With PET-MAD-S 1.6 (machine-learned potential), we obtain for Na2PtSe2 (space group Cmc21) (+2.4% uniaxial strain along [010]) a lowest optical phonon at the zone centre (negative if imaginary) of 20.44 cm⁻¹.
With DD-r2SCANH, we obtain for tetragonal BaO2 (space group I4/mmm) (-1% uniaxial strain along [100]) a calculated smallest direct gap of 5.152 eV.
With DFT-r2SCAN, we obtain for NaHf2N3 (space group P-3m1) (+1% biaxial strain in the (0001) plane, other dimensions held) an energy relative to the unstrained cell of 3.928 meV/atom and a mean in-plane stress, positive in tension of 4.898 GPa.
Calculations on Ba₃SSe₂ (space group Immm) with PBEsol+D3(BJ) yield a hole mass (harmonic mean over directions) of 0.455 m_e, a shear modulus (Hill average) of 26.09 GPa, a Young's modulus (Hill average) of 66.15 GPa, a Poisson's ratio (Hill average) of 0.268 and a longitudinal speed of sound in a polycrystal of 4.038 km/s.
Calculations on bcc Mo with spline MEAM (force field) yield a volume of 15.9 Å³ per atom. In the lab, it shows a volume of 15.58 Å³/atom (diffraction).
With DFT-r2SCAN, we obtain for Hf4Al2CB (space group P-3m1) a density of states within about 0.2 eV of the Fermi level of 0.409 states/eV per atom.
Calculations on Ga₆AlAsSb₆ (space group Imm2) (under uniaxial strain of +0.5% in the [100] direction) with DFT-HSE06 yield a calculated smallest direct gap of 0.904 eV, an energy relative to the unstrained cell of 0.206 meV/atom and a uniaxial stress, positive in tension of 0.468 GPa.
With SG4, we obtain for BaAsF (space group Cmcm) (-1% (001) biaxial strain) a calculated band gap of 0.00 eV.
Calculations on Mg₂GeO₄ (space group Imma) (in the Mg₂ZrO₄ lattice) with DFT-r2SCAN yield a calculated smallest direct gap of 2.968 eV. Experimentally, Mg2GeO4 (spinel, Fd-3m) has an optical gap of 5.1 eV (film, spectroscopic ellipsometry).
Calculations on BaMgAg (space group P-6m2) with BLYP (remark: without LO-TO splitting) yield a top optical phonon of 188 cm⁻¹.
Calculations on ScAlO₃ (space group Pmn2₁) with DFT-HSE06 yield a volume of 16.3 Å³ per atom. As measured, ScAlO3 (Pnma) has a volume of 9.30 Å³/atom (293 K, diffraction).
With DFT (LDA), we obtain for 1T-SnSe₂ (space group P3̄m1) a volume of 24.7 Å³ per atom. As measured, SnSe2 (P-3m1) has a volume of 25.73 Å³/atom (diffraction).
Calculations on Li2Ba2SbBi (space group P-6m2) with DFT-PBEsol yield a volume of 31.4 Å³ per atom.
Calculations on Co₂GaAl (space group Fm3̄m) with DFT (LDA) yield a density of states within about 0.2 eV of the Fermi level of 0.571 states/eV per atom and a mean Fermi velocity of 2.905 10⁵ m/s.
With MVS, we obtain for K5AuO2Te (space group P4/mmm) a mean electron mass of 0.93 electron masses.
With DFT-PBEsol, we obtain for ZnAsP (space group I2₁2₁2₁) (remark: without LO-TO splitting) a top optical phonon of 379 cm⁻¹.
With DFT-r2SCAN, we obtain for In₃Ga₄NAs₆ (space group Cm) a density of 5.602 g/cm³, a mean distance to the nearest neighbour of 2.358 Å, a lattice constant a of 17.41 Å, a lattice constant b of 4.028 Å, a lattice constant c of 9.902 Å and a β of the conventional cell of 111.9 °.
With DFT-HSE06, we obtain for Ga₂AlAsSb₂ (space group I4̄m2) a calculated band gap of 0.00 eV.
Calculations on Ba₂LiAuAs₂ (space group P6̄m2) (+1% (101̄0) biaxial strain) with DFT-r2SCAN yield a density of states within about 0.2 eV of the Fermi level of 0.023 states/eV per atom, an energy relative to the unstrained cell of 1.589 meV/atom and a mean in-plane stress, positive in tension of 0.923 GPa.
Calculations on Sr2YScAg4Zn2 (space group C222) with WC yield a calculated band gap of 0.00 eV.
With DFT-PBEsol, we obtain for AlB2 (space group P6/mmm) a lowest optical phonon at the zone centre (negative if imaginary) of 300.7 cm⁻¹.
With DFT-r2SCAN, we obtain for EuInAlGe₂ (space group P3m1) a volume of 24.0 Å³ per atom.
With MS0, we obtain for AgMn₂GaTe₄ (space group I4̄2m) (in the AgMn₂InTe₄ lattice) a net moment of 0.00 μB per atom.
Calculations on LaIr₂B₂N (space group I4/mmm) (under uniaxial strain of -0.8% in the [001] direction) with r2SCAN+rVV10+SOC yield a density of states within about 0.2 eV of the Fermi level of 0.175 states/eV per atom, an energy relative to the unstrained cell of 0.622 meV/atom and a uniaxial stress, positive in tension of -1.879 GPa.